DFT results

Hf2Rh5In [Pbam] by r2SCAN meta-GGA → modulus of rigidity 100 GPa, E-modulus 259 GPa
Rh2InGa [P4/mmm], (110) surface by GGA-PBEsol → work function 4.68 eV
ThCu4Al8 [I4/mmm] by r2SCAN+rVV10 → calculated band-gap energy 0.00 eV
Cu2CdSnTe2S2 [Fmm2] by r2SCAN meta-GGA → atomic volume 25.5 Å^3/atom
Zr2SnO6 [C2/m] by PBE0 → calculated band-gap energy 5.49 eV
Mg2CdWO6 [R3] by HSE06 hybrid DFT → calculated direct gap E_g^dir 4.47 eV, calculated SOC-corrected band gap 4.26 eV, ρ 6.44 g cm⁻³, energy relative to competing phases 24 meV per atom
ScPtGe [Pnma] by r2SCAN meta-GGA → E_form -1.15 eV per atom
Gd2MoO6 [C2/c] by r2SCAN+U (on a learned potential's structures, which DFT didn't relax again where its forces were small, with any size correction from that potential's own relaxations) → 3D migration barrier of interstitial H 1.023 eV
Ni7ZnP2 [I4/mmm] by r2SCAN meta-GGA → E_form -0.39 eV per atom
In2SnTe [P-4m2] by r2SCAN meta-GGA → E_form -0.22 eV per atom
BaMgO2 [P3121], chlorine interstitial by the study of a defect (r2SCAN, against HSE06's band edges, with one trapped carrier's self-interaction removed) → defect formation energy for a midgap Fermi level, minimized over the allowed atomic chemical potentials 1.75 eV, Cl_i formation energy (E_F at midgap, elemental Cl reference) -0.62 eV
CuBe2GaTe4 [I-42m] by HSEsol → atomic volume 24.2 Å^3/atom
WCoB [Pnma], (210) surface by RPBE → H adsorption energy (RPBE) -0.72 eV, N adsorption energy (RPBE) -1.04 eV, difference in energy of adsorption (H minus N) at the GGA-RPBE level 0.32 eV
Y8OsSi7O28 [Cm] by r2SCAN0 → calculated band-gap energy 4.04 eV
MgAuF5 [P-1] by HSE06 hybrid DFT → calculated band-gap energy 4.45 eV
Ba3ZrTi2O9 [P63/mmc] by r2SCAN meta-GGA → ρ 5.88 g cm⁻³, energy relative to competing phases 5 meV per atom, cohesive energy 6.58 eV per atom
B2 ScPd, (211) surface by r2SCAN meta-GGA → work function 3.36 eV
Zn4Se3S [R3m] by r2SCAN+rVV10 → calculated band-gap energy 1.92 eV
Nb2Cu3Ga [P63/mmc], (11-22) surface by r2SCAN meta-GGA → work function 4.22 eV
Al3TiN4 [Pm-3m] by GGA-PBEsol → modulus of rigidity 201 GPa, E-modulus 483 GPa
Ga2GeSe [I-42d] by rev-vdW-DF2 → ρ 4.94 g cm⁻³, energy relative to competing phases -1 meV per atom
La2ZnO4 [Pnma], interstitial Co by r2SCAN meta-GGA (remark: with the framework broken) → interstitial cobalt binding energy -2.13 eV
CuInTe2 [I-42d], (110) surface, atoms: as cut by HSE06, as a correction to r2SCAN+rVV10 → ionisation energy calculated with HSE06 4.89 eV, electron affinity χ calculated with HSE06 3.68 eV
calcite-type InBO3 [R-3c] by DD-r2SCANH with spin-orbit coupling → calculated band-gap energy 6.28 eV [experimental value: band gap = 5.3 eV (calcite type, powder)]
Hf3Si2 [P4/mbm], (310) surface by r2SCAN meta-GGA → surface energy 2.29 J m⁻²
P4S6 [P21/c] by r2SCAN+rVV10 → ρ 2.24 g cm⁻³, energy relative to competing phases 10 meV per atom, cohesive energy 3.47 eV per atom
double perovskite Ca2NiOsO6 by r2SCAN meta-GGA → maximum on-site magnetic moment 1.58 μ_B, net magnetization 0.00 T, spin polarization ratio at the Fermi energy (absolute value) 100 %, min(E_non-FM) − E_FM -60 meV per magnetic atom [experimental value: saturation moment per atom = 0.048 μB (powder, 5 K, SQUID hysteresis loop to 5 T)]
V2C [P-3m1], (10-10) surface by r2SCAN meta-GGA → work function 3.24 eV
CsBi5Te8 [C2/m] by r2SCAN+rVV10 → magnetic moment per atom 0.00 μ_B/atom
Gd2MnAl4Si2 [I4/mmm], (001) surface by RPBE → H adsorption energy (RPBE) 0.20 eV
Ag20Au15Ga [Pmm2] by r2SCAN meta-GGA → modulus of rigidity 25 GPa, E-modulus 71 GPa
Pb2IBrF2 [P4mm] by G₀W₀@r2SCAN (with r2SCAN's spin-orbit coupling added) → calculated E_g^dir (G0W0+SOC) 3.42 eV, calculated energy difference between the lowest direct and fundamental quasiparticle gaps (G₀W₀ including spin–orbit coupling) 0.02 eV